compound, space group, system, functional, remark, result, observed
BaZn2AgSi, I4mm, on the lattice of BaMg2AgSi, PBEsol, -, (ρλ)_c 18.48 10⁻¹⁶ Ω m², -
Ga7PSb6, I-4m2, on the lattice of Al7PSb6, HSE06, -, calculated E_g 0.65 eV, -
YAgZn, P-6m2, -, PET-OMAD-S (machine-learned potential), -, elastic tensor component C44 20.37 GPa; frequency of the highest optical mode at Γ in the computed cell 182.1 cm⁻¹; isotropic Poisson ratio (VRH) 0.339; v_L (polycrystal) 3.812 km s⁻¹; aggregate shear-wave velocity V_S 1.881 km s⁻¹; Debye temperature from elastic constants 230.8 K, -
B₄PAs₂Sb, No. 160, -0.5% biaxial strain in the (11-20) plane, HSE06, -, "calculated minimum direct band gap 2.469 eV; E_strain 0.799 meV/atom; average in-plane normal stress (+ tensile, − compressive) -1.830 GPa", -
NaMnSe₂, No. 119, -, r2SCAN, -, formation enthalpy -0.88 eV/atom, -
LaGaSe₂, No. 4, "+3% biaxial strain in the (001) plane, other dimensions held", PBEsol, without LO-TO splitting, highest optical phonon frequency at Γ 209 cm⁻¹, -
h-BN, No. 194, -, MS-B86bl, -, calculated minimum direct band gap 5.086 eV, "BN (hexagonal (layered), P63/mmc): smallest direct gap 6.42 eV (film, 300 K, photocurrent excitation spectroscopy)"
AuCd-type MoPt, -, -, r2SCAN+SOC, -, volume 15.1 Å3/atom, -
TaWIr₁₀, No. 12, -, PBEsol, -, min. optical phonon freq. at Γ (imag. as negative) 95.31 cm⁻¹, -
LaTaO₄, No. 36, -1.2% biaxial strain in the (010) plane, PBEsol, without LO-TO splitting, highest optical phonon frequency at Γ 823 cm⁻¹, "unstrained LaTaO4 (P21/c): highest zone-centre phonon 832 cm⁻¹ (polycrystal, 97.5% dense, infrared reflectivity fit)"
CaF2-type NiSi₂, -, +2% biaxial strain in the (001) plane, MACE-MPA-0 (machine-learned potential), -, volume 13.7 Å3/atom, unstrained NiSi2 (Fm-3m): volume 13.17 Å³/atom (diffraction)
half-Heusler TaPtGa, -, -, r2SCAN, -, volume 18.2 Å3/atom, -